DFT results

Hf2TaS5Se [P3m1]
functional: PBE+D3(BJ)
lattice constant a: 3.527 angstrom
lattice parameter c: 17.45 angstrom

CdHg5Te6 [P1], aluminum substitutional on mercury (Al_Hg) (site 2 of 5), substitution level 1/10
functional: DFT (PBEsol)
lattice constant a: 4.499 angstrom
length of lattice vector b: 7.582 angstrom
lattice parameter c: 11.21 angstrom
mean dopant-site bond length (CN = 4): 2.674 angstrom
volumetric strain based on volume per atom: -2.176 %

TaNbP2 [Imm2], under +0.5% of biaxial strain in the (010) plane ({100} on the underlying tetragonal axes)
functional: DFT-LDA
lattice constant a: 3.283 angstrom
length of lattice vector b: 3.311 angstrom
lattice parameter c: 11.30 angstrom

rock-salt barium sulfide [Fm-3m], lanthanum substitutional on barium (La_Ba), 12.5% La substitution
functional: r2SCAN meta-GGA
lattice constant a: 6.336 angstrom
mean dopant-site bond length (CN = 6): 3.016 angstrom
volumetric strain based on volume per atom: -3.962 %

2H-copper indium oxide
functional: DFT (PBEsol)
lattice constant a: 3.299 angstrom
lattice parameter c: 11.51 angstrom

Ti2NP [R-3m]
functional: DFT (PBE)
lattice constant a: 3.178 angstrom
lattice parameter c: 16.98 angstrom

Y3Ru [Pnma]
functional: DFT (PBEsol)
lattice constant a: 7.227 angstrom
length of lattice vector b: 9.075 angstrom
lattice parameter c: 6.256 angstrom
density ρ: 5.954 g/cm3
mean nearest-neighbour (NN) spacing: 2.755 angstrom
shortest interatomic contact: 2.693 angstrom
lab value: a = 7.325, b = 9.256, c = 6.337 Å (single crystal, single-crystal X-ray diffraction, on the paper's own axes)

fluorite calcium fluoride
functional: DFT (PBE)
lattice constant a: 5.516 angstrom
density ρ: 3.090 g/cm3
mean nearest-neighbour (NN) spacing: 2.388 angstrom
shortest interatomic contact: 2.388 angstrom
lab value: a = 5.46 Å (host lattice for dilute Eu2+ doping), density = 3.18 g/cm³ (natural)

LiCdC12 [P6/mmm], lead substitutional on cadmium (Pb_Cd), substitution level 1/4
functional: DFT (PBEsol)
lattice constant a: 4.283 angstrom
lattice parameter c: 10.28 angstrom
volumetric strain based on volume per atom: -3.572 %

ordered Sn0.25Ge0.375Si0.375 [Cm], arsenic substitutional on silicon (As_Si) (next to 2 Ge, 1 Si and 1 Sn), 16.7% As substitution
functional: DFT (PBE)
lattice constant a: 13.78 angstrom
length of lattice vector b: 4.146 angstrom
lattice parameter c: 7.322 angstrom
mean dopant-site bond length (CN = 4): 2.630 angstrom
volumetric strain based on volume per atom: 1.905 %

Ru [Fm-3m]
functional: DFT (PBE)
lattice constant a: 3.810 angstrom
density ρ: 12.14 g/cm3
mean nearest-neighbour (NN) spacing: 2.694 angstrom
average nearest-neighbor distance around Ru (CN = 12): 2.694 angstrom
lab value: Ru (hcp, P63/mmc): density = 12.41 g/cm³ (298 K)

zinc diphosphide (ZnP2), (001) thin film, ~14 Å thick
functional: DFT (PBEsol)
lattice constant a: 5.027 angstrom
length of lattice vector b: 5.027 angstrom
mean nearest-neighbour (NN) spacing: 2.225 angstrom
thickness t measured between outermost atomic centres: 12.00 angstrom

In2BAs3 [P3m1]
functional: DFT (PBEsol)
lattice constant a: 4.001 angstrom
lattice parameter c: 10.05 angstrom
density ρ: 5.544 g/cm3
mean nearest-neighbour (NN) spacing: 2.359 angstrom
shortest interatomic contact: 2.048 angstrom

lithium thiogallate (LiGaS2) [P3m1]
functional: DFT (PBEsol)
lattice constant a: 3.791 angstrom
lattice parameter c: 6.428 angstrom
density ρ: 2.922 g/cm3
mean nearest-neighbour (NN) spacing: 2.262 angstrom
shortest interatomic contact: 2.171 angstrom
lab value: LiGaS2 (Pna21): density = 2.94 g/cm³ (calculated X-ray density)

ordered In0.8Al0.2As [R3m]
functional: DFT (PBE)
lattice constant a: 4.311 angstrom
lattice parameter c: 52.83 angstrom

TaNbO5 [P1], tin substitutional on niobium (Sn_Nb), substitution level 1/4
functional: DFT (PBE)
lattice constant a: 3.882 angstrom
length of lattice vector b: 3.914 angstrom
lattice parameter c: 6.880 angstrom
mean dopant-site bond length (CN = 6): 2.078 angstrom
volumetric strain based on volume per atom: 0.738 %

WMo3S5Se3 [Pm], vanadium substitutional on molybdenum (next to 5 S and 1 Se), substitution level 1/6
functional: r²SCAN+D3(BJ)
lattice constant a: 5.580 angstrom
length of lattice vector b: 3.225 angstrom
lattice parameter c: 12.50 angstrom
mean dopant-site bond length (CN = 6): 2.379 angstrom
volumetric strain based on volume per atom: -0.950 %

Pt2PbO4 [P-1]
functional: DFT (PBEsol)
lattice constant a: 5.562 angstrom
length of lattice vector b: 6.125 angstrom
lattice parameter c: 6.651 angstrom
lab value: a = 6.116, b = 6.65, c = 5.55 Å (powder X-ray diffraction, on the paper's own axes)

3R-molybdenum disulfide
functional: PBE+D3(BJ)
lattice constant a: 3.152 angstrom
lattice parameter c: 17.96 angstrom
density ρ: 5.161 g/cm3
mean nearest-neighbour (NN) spacing: 2.399 angstrom
average layer spacing d_avg: 5.987 angstrom
lab value: a = 3.16, c = 18.45 Å (molybdenite-3R), density = 5.0098 g/cm³ (3R, single crystal)

δ-niobium dihydride, carbon substitutional on hydrogen (C_H), substitution level 1/16
functional: r2SCAN meta-GGA
lattice constant a: 4.613 angstrom
mean dopant-site bond length (CN = 4): 1.990 angstrom
volumetric strain based on volume per atom: 4.589 %

KAuF4 [I4/mcm], Se substituting for F, 1 in 16
functional: DFT (PBE)
lattice constant a: 6.402 angstrom
lattice parameter c: 11.58 angstrom
d_avg (doped site to nearest atom): 2.362 angstrom
volumetric strain based on volume per atom: 6.420 %

In2Ga2AlP5 [R3m]
functional: r2SCAN meta-GGA
lattice constant a: 3.982 angstrom
lattice parameter c: 49.00 angstrom
density ρ: 4.078 g/cm3
mean nearest-neighbour (NN) spacing: 2.408 angstrom
shortest interatomic contact: 2.350 angstrom

SiGe [Imm2], under -1.2% of biaxial strain in the (110) plane
functional: DFT (PBE)
lattice constant a: 3.921 angstrom
length of lattice vector b: 3.991 angstrom
lattice parameter c: 5.545 angstrom

ordered Zn0.5Cd0.5O [P-4m2], aluminum substitutional on cadmium (Al_Cd), substitution level 1/8
functional: DFT (PBEsol)
lattice constant a: 3.370 angstrom
lattice parameter c: 4.769 angstrom
mean dopant-site bond length (CN = 4): 1.807 angstrom
volumetric strain based on volume per atom: -2.503 %